First-principles data

Experimentally, unstrained SiZrO4 (body-centred tetragonal, I41/amd) has a band gap of 6.5 eV (approximate experimental value). Within PBE0, SiZrO4 [I-4m2] (under -3.6% of biaxial strain in the (001) plane (on the ordered crystal's own axes)) is found to have a calculated widest gap near the Fermi level of 5.600 eV and a calculated gap between filled and empty levels of 5.600 eV.
Within HSE06, ordered Ge0.75Si0.25O2 [P2] is found to have a calculated widest gap near the Fermi level of 4.620 eV and a calculated gap between filled and empty levels of 4.620 eV.
Within HSE06, a neutral calcium vacancy in Li2CaSiO4 [I-42m] (calculated in a cell of 32 atoms) is found to have a calculated widest gap near the Fermi level of 6.127 eV, a calculated gap between filled and empty levels of 0.769 eV, a net spin moment of the cell of 2 μB and a largest spin moment on one atom of 0.372 μB.
Within PBE, a neutral H interstitial in Ba3P4 [Cc] (28-atom cell) is found to have a calculated widest gap near the Fermi level of 0.459 eV and a calculated gap between filled and empty levels of 0.000 eV.
In the lab, undoped ZrGeTe4 (Cmc21) shows a band gap of 0.5 eV (photoresponse onset). A neutral tellurium vacancy (site 1 of 4) in ZrGeTe4 [Cmc21] (calculated in a cell of 36 atoms) was studied in PW91, where its calculated widest gap near the Fermi level equals 0.528 eV and its calculated gap between filled and empty levels equals 0.528 eV.
Within PBEsol0, TiSnS4 [P-3m1] is found to have a calculated widest gap near the Fermi level of 1.667 eV and a calculated gap between filled and empty levels of 1.667 eV.
Within HSE06@PBE, ordered Hf0.25Zr0.75O2 [Pmm2] is found to have a calculated widest gap near the Fermi level of 6.167 eV and a calculated gap between filled and empty levels of 6.167 eV.
When undoped SnO2 (tetragonal, P42/mnm) is measured, the band gap is 3.6 eV. Within PBEsol, the neutral lithium interstitial in rutile SnO2 (calculated in a cell of 24 atoms) is found to have a calculated widest gap near the Fermi level of 0.997 eV and a calculated gap between filled and empty levels of 0.000 eV.
Experimentally, undoped KTa0.5Nb0.5O3 (alloy) has a band gap of 3.6 eV. Within PBEsol, a neutral O vacancy (site 1 of 5) in K2TaNbO6 [Pm] (30-atom cell) is found to have a calculated widest gap near the Fermi level of 1.798 eV and a calculated gap between filled and empty levels of 0.000 eV.
Germanium replacing aluminum (site 1 of 3) in YAl3O6 [R3] (dopant: Ge, 8.33%) was studied in r²SCAN, where its calculated widest gap near the Fermi level equals 3.229 eV and its calculated gap between filled and empty levels equals 0.529 eV.
ordered Cd0.5Hg0.25Zn0.25Te [I-4] was studied in MS2, where its calculated widest gap near the Fermi level equals 0.546 eV and its calculated gap between filled and empty levels equals 0.546 eV.
Within HSE06@PBE, nitrogen replacing oxygen (5-fold site) in Na3SbO4 [P2/c] (dopant: N, 12.5%) is found to have a calculated widest gap near the Fermi level of 2.430 eV, a calculated gap between filled and empty levels of 2.430 eV, a net spin moment of the cell of 1 μB and a largest spin moment on one atom of 0.292 μB.
Within HSE06@PBE, bismuth replacing tin in ordered Sn0.5Si0.5O2 [P21] (1 of 4 replaced) is found to have a calculated widest gap near the Fermi level of 2.120 eV, a calculated gap between filled and empty levels of 1.120 eV, a net spin moment of the cell of 1 μB and a largest spin moment on one atom of 0.136 μB.
Experiment gives Sb2S1.5Se1.5 (alloy, Pnma) a band gap of 1.33 eV (nanostructure, optical absorption). Within SCAN, arsenic replacing selenium (site 3 of 6) in ordered Sb2S1.5Se1.5 [Pm] (dopant: As, 8.33%) is found to have a calculated widest gap near the Fermi level of 0.866 eV and a calculated gap between filled and empty levels of 0.000 eV.
Experiment gives undoped InGaZnO4 (R-3m) a band gap of 3.5 eV (single crystal). Within PBEsol, a neutral zinc-on-gallium antisite defect in InGaZnO4 [R3m] (calculated in a cell of 28 atoms) (remark: doubtful: the moment doesn't fit the electron count, so bands are partly filled on this k-mesh) is found to have a calculated widest gap near the Fermi level of 1.228 eV and a calculated gap between filled and empty levels of 0.000 eV.
Within r²SCAN, germanium replacing gallium in ordered Al0.5Ga0.5N [R-3m] (dopant: Ge, 12.5%) is found to have a calculated widest gap near the Fermi level of 1.695 eV and a calculated gap between filled and empty levels of 0.000 eV.
Zirconium replacing indium (site 2 of 3) in ordered Ga0.5In1.5O3 [R3] (1 of 12 replaced) was studied in r²SCAN, where its calculated widest gap near the Fermi level equals 2.147 eV and its calculated gap between filled and empty levels equals 0.000 eV.
Within HSE06@PBE, AlB5N6 [Cm] is found to have a calculated widest gap near the Fermi level of 3.852 eV and a calculated gap between filled and empty levels of 3.852 eV.
Experiment gives Ni3TeO6 (R3) an optical gap of 2.6 eV (roughly, the onset of strong interband transitions, at 4.2 and 300 K, from optical transmittance, on a single crystal). Ni3TeO6 [R3] was studied in PBEsol, where its calculated widest gap near the Fermi level equals 0.220 eV and its calculated gap between filled and empty levels equals 0.220 eV.
Within HSE06@PBE, indium replacing silicon in Hf3Si3N8 [R3] (1 of 6 replaced) is found to have a calculated widest gap near the Fermi level of 1.780 eV, a calculated gap between filled and empty levels of 1.230 eV, a net spin moment of the cell of 1 μB and a largest spin moment on one atom of 0.197 μB.
A neutral Ge-on-Zr antisite (site 2 of 2) in Zr2GeSiO8 [I-4] (24-atom cell) was studied in PBE, where its calculated widest gap near the Fermi level equals 1.582 eV and its calculated gap between filled and empty levels equals 1.460 eV.
A neutral cobalt-on-magnesium antisite defect in MgCoO2 [Pmn21] (calculated in a cell of 32 atoms) was studied in r²SCAN (remark: not the ground state), where its calculated widest gap near the Fermi level equals 0.864 eV and its calculated gap between filled and empty levels equals 0.864 eV.
Silicon replacing nitrogen (site 6 of 6) in In2GaAl3N6 [P3m1] (1 of 18 replaced) was studied in r2SCANh, where its calculated widest gap near the Fermi level equals 0.864 eV, its calculated gap between filled and empty levels equals 0.000 eV, its net spin moment of the cell equals 1 μB and its largest spin moment on one atom equals 0.233 μB.
Mg3CdHg5Zn3S12 [P31m] was studied in HSE06@PBE, where its calculated widest gap near the Fermi level equals 1.783 eV and its calculated gap between filled and empty levels equals 1.783 eV.